Calculated properties

Q: What does HSE06 give for CeO4Th (P4/mmm)?
A: The computed least direct gap is 3.40 eV.

Q: What does HSE06 give for CaO6Sr2Te (C2/m)?
A: The computed least direct gap is 5.48 eV.

Task: estimate the r2SCAN result for BaNaO7ScSi2 (P2_1/m).
Answer: computed least direct gap 5.37 eV

Q: What does HSE06+D3 give for FrSbO3 (P-31c)?
A: The computed least direct gap is 4.53 eV, the density is 6.36 g/cm³ and the energy above competing phases is -7 meV/atom.

Task: estimate the HSE06 result for BaGeHIn (P-3m1).
Answer: computed least direct gap 0.68 eV

Q: What does HSE06 give for CdGeS3 (Cc)?
A: The computed least direct gap is 2.85 eV.

Q: What does r2SCAN give for Be2CuFO2 (P6_3/mmc)?
A: The computed least direct gap is 2.55 eV.

Q: What does HSE06 give for Si3BC3P (P3m1)?
A: The computed least direct gap is 3.36 eV.

Task: estimate the HSE06 result for O3Sb2Sr3 (P6_3mc).
Answer: computed least direct gap 2.34 eV

In experiments on CuAlS2 (I-42d), the band gap is 3.45 eV. In experiments on CuAlS2 (chalcopyrite, I-42d), the density is 3.47 g/cm³.
Q: What does HSE06+D3 give for CuAlS2 (copper aluminum sulfide) (Pmc2_1)?
A: The computed least direct gap is 3.12 eV, the density is 3.58 g/cm³ and the energy above competing phases is 13 meV/atom.

Q: What does HSE06 give for TlBiO2 (I-4)?
A: The computed least direct gap is 2.96 eV.

In experiments on CdAl2S4 (I-4), the band gap is 3.82 eV (single crystal, 295 K, transmittance and reflectance) and the density is 3.06 g/cm³ (thiogallate).
Task: estimate the HSE06+D3 result for defect chalcopyrite cadmium thioaluminate.
Answer: computed least direct gap 4.19 eV, density 3.21 g/cm³ and energy above competing phases 40 meV/atom

Q: What does HSE06 give for Na2PbF6 (P42/mnm)?
A: The computed least direct gap is 5.68 eV.

Q: What does HSE06 give for CoIrNa2S4 (P2/m)?
A: The computed least direct gap is 1.55 eV.

Q: What does HSE06 give for vacancy-ordered double perovskite potassium hexachlorotitanate?
A: The computed least direct gap is 3.41 eV.

Q: What does HSE06 give for ordered GaAlSe0.5S2.5 (P2/m)?
A: The computed least direct gap is 2.61 eV.

Task: estimate the HSE06 result for CdNa2S2 (P-3m1).
Answer: computed least direct gap 2.55 eV

Q: What does HSE06 give for AlAsGa2Se3 (Cm)?
A: The computed least direct gap is 1.48 eV.

Q: What does r2SCAN give for alpha-cadmium chromate?
A: The computed least direct gap is 2.45 eV.

Q: What does r2SCAN give for Na3SbS4 (sodium thioantimonate) (R3c)?
A: The computed least direct gap is 2.41 eV.

Experiment gives MgSiAs2 (I-42d) an optical gap of 1.83 eV (at an unstated temperature).
Q: What does HSE06 give for chalcopyrite MgSiAs2 (I-42d)?
A: The computed least direct gap is 1.80 eV.

Q: What does r²SCAN+rVV10 give for thortveitite-type zinc diphosphate?
A: The computed least direct gap is 5.14 eV.

Q: What does HSE06+D3 give for As2I3Si3 (P312)?
A: The computed least direct gap is 2.02 eV, the density is 4.02 g/cm³ and the energy above competing phases is 26 meV/atom.

Q: What does HSE06+D3 give for YSeF (yttrium fluoroselenide) (Pmmn)?
A: The computed least direct gap is 3.56 eV, the density is 4.50 g/cm³ and the energy above competing phases is 184 meV/atom.